* Cs2PbCl2Br2 in I4/mmm: mBEEF computed lowest direct band-gap energy E_dir 3.080 eV
* ScRbO2 in R-3m: evGW0@PBEsol computed lowest direct band-gap energy E_dir 2.825 eV
* Sc2InAlN4 in R3m: HSE computed lowest direct band-gap energy E_dir 2.779 eV
* RbVCl6 in F-43m, on the lattice of KVCl6: HSE computed lowest direct band-gap energy E_dir 2.018 eV
* ilmenite CdSnO3 in R-3, uniaxial [11-20] strain of +1.5%, laterally clamped: GW (G0W0 from PBE) computed lowest direct band-gap energy E_dir 2.267 eV [lab value: unstrained CdSnO3 (ilmenite, R-3): band gap = 3.07 eV]
* LiTaIrAl in F-43m, (001) in-plane biaxial strain of +4.5%, no out-of-plane cell relaxation: GGA-PBEsol computed lowest direct band-gap energy E_dir 1.166 eV
* Te2Se in R3m: GW (G0W0 from HSE06) computed lowest direct band-gap energy E_dir 1.000 eV
* MgIn2GeN4 in I-42m, ε_biax = -1.5% in the (100) plane: DFT-LDA computed lowest direct band-gap energy E_dir 0.959 eV
* δ-GaSe, uniaxial [11-20] strain of +2%, laterally clamped: HSE06+D3(BJ) computed lowest direct band-gap energy E_dir 1.645 eV [lab value: GaSe (P63mc): band gap = 3.5 eV (film, 1 layer, 77 K, scanning tunnelling spectroscopy)]
* Al3BN4 in P-43m, under 3 GPa: HSE computed lowest direct band-gap energy E_dir 4.656 eV
* ZnO in P63mc: r2SCAN+D4 computed lowest direct band-gap energy E_dir 1.175 eV [lab value: ZnO (adamantine, P63mc): band gap = 3.3 eV (300 K)]
* KInS2 in P3m1: HSE computed lowest direct band-gap energy E_dir 2.717 eV